Computed values

With DFT-LDA, we obtain for Ruddlesden-Popper dibarium stannate (strained +3% in shear between [001] and [100]) (remark: without LO-TO splitting) a highest Γ-point phonon frequency of 646 1/cm. Calculations on CaIr$_{2}$O$_{6}$ in P-31m, No. 162 with MACE-MPA-0 (machine-learned potential) (remark: without LO-TO splitting) yield a highest Γ-point phonon frequency of 560 1/cm. With r2SCAN+D3(BJ), we obtain for As$_{2}$Se$_{3}$ (arsenic(III) selenide) in Pnma, No. 62 (lattice fixed to that of As$_{2}$S$_{3}$) (remark: without LO-TO splitting) a highest Γ-point phonon frequency of 286 1/cm. With HSE, we obtain for Ti$_{2}$MoAl$_{3}$ in Cmmm, No. 65 (remark: without LO-TO splitting) a highest Γ-point phonon frequency of 348 1/cm. Calculations on MoSi5C6 in P3m1 with GGA-PBEsol (remark: without LO-TO splitting) yield a highest Γ-point phonon frequency of 885 1/cm. Calculations on Ca$_{8}$Pd$_{3}$Au in P422, No. 89 with GGA-PBEsol (remark: without LO-TO splitting) yield a highest Γ-point phonon frequency of 213 1/cm. With rev-vdW-DF2, we obtain for 2H-tungsten(IV) sulfide (strained +4.5% in shear between [0001] and [1-100]) (remark: without LO-TO splitting) a highest Γ-point phonon frequency of 433 1/cm. Experiment gives unstrained WS2 (P63/mmc) a highest zone-centre phonon of 438.3 cm⁻¹ (powder, 300 K, infrared reflectance). Calculations on Al2S2Se in Imm2 with BEEF-vdW (remark: without LO-TO splitting) yield a highest Γ-point phonon frequency of 430 1/cm. With PET-OMat-S (machine-learned potential), we obtain for VCoGa$_{2}$ in P4/mmm, No. 123 (remark: without LO-TO splitting) a highest Γ-point phonon frequency of 265 1/cm. With CAM-B3LYP+SOC, we obtain for BaCa3Te4 in P4/mmm (remark: without LO-TO splitting) a highest Γ-point phonon frequency of 196 1/cm. With PET-MAD-S 1.6 (machine-learned potential), we obtain for AlGaNb$_{2}$O$_{8}$ in Cm, No. 8 (remark: without LO-TO splitting) a highest Γ-point phonon frequency of 903 1/cm. With rVV10, we obtain for 2H-vanadium(IV) sulfide (remark: without LO-TO splitting) a highest Γ-point phonon frequency of 403 1/cm. Experimentally, VS2 (P-3m1) has a highest zone-centre phonon of 390 cm⁻¹ (powder, 5 K, far-infrared absorption in a CsI pellet). With r²SCAN, we obtain for Ti$_{2}$TaBi in P4/mmm, No. 123 (remark: without LO-TO splitting) a highest Γ-point phonon frequency of 243 1/cm. With PET-MAD-S 1.6 (machine-learned potential), we obtain for ZrMo$_{2}$CN$_{2}$ in I4mm, No. 107 (remark: without LO-TO splitting) a highest Γ-point phonon frequency of 663 1/cm. Calculations on hcp gold in P6$_{3}$/mmc, No. 194 (-1% uniaxial deformation along [11-20]) with r²SCAN (remark: without LO-TO splitting) yield a highest Γ-point phonon frequency of 134 1/cm. Calculations on In$_{4}$GaP$_{3}$Sb$_{2}$ in R3m, No. 160 (biaxially strained by -0.8% in the (11-20) plane) with GGA-PBEsol (remark: without LO-TO splitting) yield a highest Γ-point phonon frequency of 317 1/cm. Calculations on Cs$_{3}$RbTe$_{2}$ in P-4m2, No. 115 ((001) biaxial strain, ε$_{∥}$ = +1.5%, ε$_{⊥}$ = 0) with PET-OMat-S (machine-learned potential) (remark: without LO-TO splitting) yield a highest Γ-point phonon frequency of 71 1/cm. With r²SCAN, we obtain for B4P2AsSb in Amm2 (at 2.5 GPa) (remark: without LO-TO splitting) a highest Γ-point phonon frequency of 772 1/cm. With r²SCAN, we obtain for Hf$_{2}$Co$_{3}$Al in Cmmm, No. 65 (remark: without LO-TO splitting) a highest Γ-point phonon frequency of 308 1/cm. Calculations on ScNiCuAl in F-43m, No. 216 with HSE (remark: without LO-TO splitting) yield a highest Γ-point phonon frequency of 293 1/cm. Calculations on Sr$_{4}$NiPtCu$_{2}$P$_{4}$ in Imm2, No. 44 (biaxially strained by -2% in the (001) plane) with r²SCAN (remark: without LO-TO splitting) yield a highest Γ-point phonon frequency of 337 1/cm. With PET-OMAD-S+D3(BJ) (machine-learned potential), we obtain for H$_{3}$F$_{2}$ in P1, No. 1 (at 6 gigapascals) (remark: without LO-TO splitting) a highest Γ-point phonon frequency of 4187 1/cm. With HISS, we obtain for hexagonal niobium disilicide (remark: without LO-TO splitting) a highest Γ-point phonon frequency of 419 1/cm. With r²SCAN, we obtain for ScGaAl$_{2}$N$_{4}$ in P3m1, No. 156 (+0.5% uniaxial deformation along [0001]) (remark: without LO-TO splitting) a highest Γ-point phonon frequency of 782 1/cm. Calculations on Li$_{2}$TlGaS$_{4}$ in I-4, No. 82 with PET-OMAD-S+D3(BJ) (machine-learned potential) (remark: without LO-TO splitting) yield a highest Γ-point phonon frequency of 447 1/cm. Calculations on BaAuIn in P-6m2, No. 187 (lattice fixed to that of BaPdIn) with GGA-PBEsol (remark: without LO-TO splitting) yield a highest Γ-point phonon frequency of 165 1/cm. With SOGGA11, we obtain for LiAu$_{2}$SbS$_{4}$ in I-4, No. 82 (remark: without LO-TO splitting) a highest Γ-point phonon frequency of 341 1/cm. Calculations on SrPb$_{2}$Br$_{5}$Cl in Cm, No. 8 with r²SCAN (remark: without LO-TO splitting) yield a highest Γ-point phonon frequency of 185 1/cm. With PET-MAD-S 1.6 (machine-learned potential), we obtain for Na$_{2}$KAt$_{3}$ in P-3m1, No. 164 (remark: without LO-TO splitting) a highest Γ-point phonon frequency of 151 1/cm. Calculations on HgZn$_{5}$S$_{4}$Te$_{2}$ in R3, No. 146 with HSE (remark: without LO-TO splitting) yield a highest Γ-point phonon frequency of 308 1/cm. Calculations on Ga5SbAs4 in I-4 with MACE-MPA-0 (machine-learned potential) (remark: without LO-TO splitting) yield a highest Γ-point phonon frequency of 242 1/cm. Calculations on AuNiIn in F-43m (on the lattice of AuAgIn) with GGA-PBEsol (remark: without LO-TO splitting) yield a highest Γ-point phonon frequency of 127 1/cm.